Calculated properties

Task: estimate the HSE06+D3(BJ) result for C$_{3}$H$_{6}$N$_{8}$ in P$\bar{1}$ (external pressure of 1 GPa).
Answer: cell volume per atom 8.2 Å3/atom
In the lab, C3H6N8 (P-1) at ambient pressure shows a volume of 8.57 Å³/atom (150 K, diffraction).

Task: estimate the PET-MAD-S 1.6 (machine-learned potential) result for RhZn$_{2}$Ga in P2$_{1}$/m ((001) biaxial strain, ε = -1%).
Answer: cell volume per atom 13.8 Å3/atom